{"compound": "Sc4Te2Se", "space_group": "#166", "system": "biaxially strained by -3% in the (0001) plane", "method": "PBEsol", "a [Å]": 3.709, "c [Å]": 40.06, "crystal density [g/cm3]": 5.364, "average nearest-neighbor distance [Å]": 2.795, "minimum first-shell distance around Sc [Å]": 2.657, "longest Sc bond length in the first coordination shell [Å]": 3.213}
{"compound": "B2 NiMn", "space_group": "Pm-3m", "method": "PBEsol", "a [Å]": 2.874, "crystal density [g/cm3]": 7.945, "average nearest-neighbor distance [Å]": 2.489, "minimum first-shell distance around Ni [Å]": 2.489, "longest Ni bond length in the first coordination shell [Å]": 2.489, "experiment": "a = 2.97 Å (β, cubic, powder, precipitate isolated from aged Fe-Ni-Mn martensite, X-ray diffraction)"}
{"compound": "Ba4La2Fe6O13", "space_group": "Fmmm", "method": "PBE+U", "a [Å]": 7.883, "unit-cell edge length b [Å]": 8.594, "c [Å]": 23.45}
{"compound": "rock salt tin antimonide", "space_group": "#225", "method": "PBE", "a [Å]": 6.181, "crystal density [g/cm3]": 6.763, "average nearest-neighbor distance [Å]": 3.091, "minimum first-shell distance around Sn [Å]": 3.091, "longest Sn bond length in the first coordination shell [Å]": 3.091, "experiment": "a = 6.142 Å (cubic B1), density 6.94 g/cm³ (B1)"}
{"compound": "cobalt ruthenium silicide (CoRu3Si4)", "space_group": "#6", "system": "uniaxial strain ε = -0.75% along [100]", "method": "PBE", "a [Å]": 5.643, "unit-cell edge length b [Å]": 2.968, "c [Å]": 6.302, "crystal density [g/cm3]": 7.465, "average nearest-neighbor distance [Å]": 2.394, "minimum first-shell distance around Co [Å]": 2.348}
{"compound": "tungsten molybdenum rhenium sulfide (WMo2ReS8)", "space_group": "#156", "method": "PBE+D3(BJ)", "a [Å]": 3.149, "c [Å]": 24.02, "crystal density [g/cm3]": 6.592, "average nearest-neighbor distance [Å]": 2.400, "minimum first-shell distance around Mo [Å]": 2.399, "longest Mo bond length in the first coordination shell [Å]": 2.401}
{"compound": "samarium iron cobalt boride (SmFeCo3B)", "space_group": "#191", "method": "PBE", "a [Å]": 5.098, "c [Å]": 6.798}
{"compound": "ordered Ge1.5Si1.5N4", "space_group": "#146", "system": "biaxially strained by -1.6% in the (0001) plane", "method": "LDA", "a [Å]": 9.192, "c [Å]": 5.786, "crystal density [g/cm3]": 4.874, "average nearest-neighbor distance [Å]": 1.746, "minimum first-shell distance around Si [Å]": 1.717, "longest Si bond length in the first coordination shell [Å]": 1.758}
{"compound": "Cd3SSe2", "space_group": "#146", "system": "biaxially strained by +3% in the (0001) plane", "method": "r²SCAN", "a [Å]": 7.640, "c [Å]": 20.36, "crystal density [g/cm3]": 5.104, "average nearest-neighbor distance [Å]": 2.619, "minimum first-shell distance around Se [Å]": 2.657, "longest Se bond length in the first coordination shell [Å]": 2.711}
{"compound": "lanthanum nickel silicide (LaNi2Si)", "space_group": "#166", "method": "PBEsol", "a [Å]": 3.972, "c [Å]": 14.86, "crystal density [g/cm3]": 6.977, "average nearest-neighbor distance [Å]": 2.493, "experiment": "a = 4.026, c = 15.066 Å (SrCu2Ga type, rhombohedral, single crystal, 300 K, hexagonal setting, single-crystal XRD)"}
{"compound": "ordered Mg0.4Zn0.6O", "space_group": "#44", "method": "PBEsol", "a [Å]": 3.233, "unit-cell edge length b [Å]": 16.09, "c [Å]": 4.560, "crystal density [g/cm3]": 4.548, "average nearest-neighbor distance [Å]": 1.970, "minimum first-shell distance around O [Å]": 1.965}
{"compound": "LaAl2Ge2", "space_group": "P-3m1", "method": "PBEsol", "a [Å]": 4.286, "c [Å]": 6.947, "crystal density [g/cm3]": 5.081, "average nearest-neighbor distance [Å]": 2.666, "experiment": "a = 4.297, c = 7.013 Å (diffraction)"}